Simulation summary

alpha-sodium metaaluminate (R3̄m), neutral vacant Al site, (0001) biaxial strain ε = +1.2% (indexed on the ordered crystal's axes), 28 atoms per cell by DFT-PBE → net spin moment of the cell 3 μB, largest spin moment on one atom 0.242 μB
Hg₃Zn₂SeTe₄ (Cm) by Stillinger-Weber (force field) → volume 30.2 Å³ per atom
titania (TiO₂) (Pnma), (001) slab, film thickness 9.0 Å by rSCAN → calculated smallest direct gap 3.128 eV [expt.: bulk TiO2 (anatase, I41/amd): smallest direct gap = 3.98 eV (experiment quoted from earlier work)]
Al₂SeS (P3̄m1), 2D sheet, 2-layer by DFT-r2SCAN → electron affinity 4.07 eV
monoclinic Nb6C5 (C2/m), (110) surface, 4.5 Å film by DFT-PBE → density of states within about 0.2 eV of the Fermi level 0.712 states/eV per atom
Pb₂SeTe (R3̄m), (112̄0) slab, film thickness 4.4 Å by DFT-PBE (remark: doubtful: it includes the strain energy of another functional's geometry) → surface energy 0.17 J/m²
nickel(II) oxide (NiO) (R3̄m), substitutional Fe impurity at the Ni site, 1 out of 14 by DFT-PBEsol (remark: doubtful: the moment doesn't fit the electron count, so bands are partly filled on this k-mesh) → net spin moment of the cell 2.29 μB, largest spin moment on one atom 3.433 μB
W2Mo2SeTe7 (Pm), neutral W vacancy (next to 2 Se, 4 Te and 2 W), 24-atom cell by vdW-DF-C09 → density of states within about 0.4 eV of the Fermi level 0.472 states/eV per atom
V2O2ClBr (Pmm2) by LDA+U → largest spin moment on one atom 1.862 μB
vanadium niobium sulfide (VNbS₄) (Cmmm), (010) slab, film thickness 16.6 Å by RPBE (remark: doubtful: it includes the strain energy of another functional's geometry) → surface energy -0.01 J/m²
RuCoNiAl (F-43m), (110) surface, 8.1 Å film by DFT-PBEsol → surface energy 2.30 J/m²
Cd₃ZnTe₂S₂ (Cmm2) by DFT-r2SCAN → highest zone-centre vibration of the computed cell 259.6 cm⁻¹, energy of mixing from Cd3ZnTe4 and Cd3ZnS4 in the P-43m structure 43.77 meV/atom
SnGeSi₂O₈ (Pm) by MACE-MPA-0 (machine-learned potential) → bulk modulus 228 GPa
NaLiTaNbO₆ (R3) by DFT-PBE → volume 11.7 Å³ per atom
4H-niobium diselenide (P6̄m2), 2D sheet, thickness 1 layer by PBE+D3(BJ) → work function 5.50 eV [expt.: NbSe2 (P63/mmc): work function = 5.9 eV]
SnGeSe4 (P-3m1), Al substituting for Sn, 1 in 4 by DFT (LDA) → substitution energy -0.95 eV
In₂Ga₄ScAlO₁₂ (P1) by DFT-r2SCAN (remark: doubtful: it includes the strain energy of another functional's geometry) → energy of mixing from InGa2AlO6 and InGa2ScO6 in the Cm structure 6.117 meV/atom
Mg-Pb compound MgPb (Pmma), (001) slab, film thickness 16.0 Å by DFT-PBEsol → surface energy 0.48 J/m²
Cs₄SnGeI₇Cl₅ (P1) by r2SCAN+D3(BJ)-ATM → volume 39.0 Å³ per atom
Co3NiSi8 (Pm-3m), Ge substituting for Si, 1 in 16 by DFT-PBE → lattice constant a 5.386 Å, mean distance from the doped site to its 4 nearest neighbours 2.366 Å, change in volume per atom 1.015 %
In3P2Sb (Imm2) by AM05 (remark: doubtful: it includes the strain energy of another functional's geometry) → formation energy -0.15 eV per atom
β-magnesium dichloride (P3̄m1), 2D sheet, 2-layer by rVV10 → mean distance to the nearest neighbour 2.522 Å, height between the outermost atoms 8.575 Å, mean spacing of the layers 5.812 Å
Ni3Si (Pm-3m), neutral Ni vacancy, 32-atom cell by TPSS (remark: doubtful) → density of states within about 0.4 eV of the Fermi level 0.555 states/eV per atom
titanium platinum silicide (TiPtSi₂) (Pmn2₁) by SevenNet-l3i5 (machine-learned potential) → bulk modulus 152 GPa